DFT results

* Ca1 Cu4 Li1 (space group Cmmm), +1% (100) biaxial strain: DFT (PBEsol) average DOS within approximately ±0.2 eV of the Fermi level 0.397 states/eV per atom
* iron phosphorus trisulfide, two-dimensional structure: PBE+U computed electronic band gap 0.00 eV
* Ge1 Ni1 Pt1 Si1 (space group Pm): PET-OMat-S (machine-learned potential) G_VRH 57.23 GPa, Hill Young's modulus EH 152.0 GPa
* O2 Pb1 Zn1 (space group P4/nmm), (001) plane strained biaxially by +3%, remaining dimensions unchanged: PBE0 computed electronic band gap 2.41 eV
* Na2Fe3P2Cl2 (space group C2/c): DFT (PBEsol) ΔEf -0.35 eV atom⁻¹
* SiO2 (space group P6222), +2% biaxial strain in the (0001) plane: Tersoff (force field) strain energy per atom 3.727 meV atom⁻¹, average in-plane stress (σxx + σyy)/2 (tensile > 0) 2.100 GPa
* ordered Sr5Ge1.5Si1.5 (space group F222), +1.5% (100) biaxial strain: DFT (PBEsol) first-shell Sr bond distance (max.) 3.460 angstrom, perpendicular strain ε⊥ along the (100) normal -0.651 %
* Co1 Fe2 Ni1 (space group Pmm2): EAM (force field) G_VRH 46.14 GPa, Hill Young's modulus EH 124.8 GPa, Hill-averaged Poisson ratio 0.352, longitudinal wave speed cL in a polycrystal 4.912 km s⁻¹, transverse wave speed cT in a polycrystalline solid 2.347 km s⁻¹, θD from the mean sound velocity 349.5 K
* Cr1 Mo7 N8 (space group P3m1), +1.2% (0001) biaxial strain: SevenNet-l3i5 (machine-learned potential) V/N 10.2 Å³ per atom
* w-boron nitride (space group P63mc): HSE06@PBE computed electronic band gap 6.61 eV; vs experiment: BN (h-BN, P63/mmc): band gap 6.1 eV
* Mo1 S1 Se1 (space group P-6m2), [11-20] axis strained uniaxially by +2%: DFT-LDA computed electronic band gap 0.51 eV; vs experiment: Mo1 S1 Se1 (Janus 1H monolayer, P3m1): optical gap 1.75 eV (monolayer, 77 K, photoluminescence)
* Ba2 O6 Sn1 Zr1 (space group P4/mmm), +2.4% (110) biaxial strain: DFT (PBEsol) lowest zone-center optical phonon frequency (negative if imaginary) 64.02 cm⁻¹, direction-averaged optical dielectric constant 4.740, mean long-wavelength refractive index 2.177
* NaLiSb2F12 (space group R-3m): HSE06@PBE computed electronic band gap 7.18 eV
* C1 Fe1 Mn2 Sn1 (space group P4/mmm): DFT (PBE) a-axis length 3.876 angstrom, unit-cell edge length c 3.896 angstrom, density ρ 8.411 g/cm3, mean nearest-neighbour distance 2.101 angstrom
* rock-salt barium sulfide: DFT (PBE) V/N 33.2 Å³ per atom; vs experiment: volume 32.58 Å³/atom (diffraction)
* ordered PtNiGe0.5Si1.5 (space group Pm): AM05 (remark: doubtful: it includes the strain energy of another functional's geometry) ΔEf -0.61 eV atom⁻¹
* Na2Mg2CS (space group P4mm): PW91 computed minimum direct band gap 0.917 eV
* Ag1 Ti2 (space group I4/mmm), with the lattice vectors of Zr2Ag: AM05 (remark: doubtful) average DOS within approximately ±0.2 eV of the Fermi level 0.660 states/eV per atom
* Al1 Ga5 P6 (space group Cm), [010] axis strained uniaxially by -2%: HSE06@PBE computed minimum direct band gap 2.449 eV
* lead scandium tantalate (space group P4/mmm): DFT (r2SCAN) density ρ 9.065 g/cm3, mean nearest-neighbour distance 2.145 angstrom, a-axis length 4.056 angstrom, unit-cell edge length c 8.197 angstrom, mean bond length between the Sc site and its 6 nearest neighbours 2.065 angstrom
* Cd2 F1 N1 (space group R-3m), [0001] axis strained uniaxially by +1.5%: RPBE V/N 16.1 Å³ per atom
* chalcopyrite silver aluminum telluride, +0.75% (001) biaxial strain: HSE06@PBE computed electronic band gap 1.83 eV; vs experiment: unstrained AgAlTe2 (I-42d): band gap 2.35 eV
* ordered Hf0.5Zr0.5C (space group P4/mmm): DFT (r2SCAN) V/N 12.8 Å³ per atom
* Zn5SeTe4 (space group Imm2): TPSS harmonic mean of the directional hole effective masses 0.223 mₑ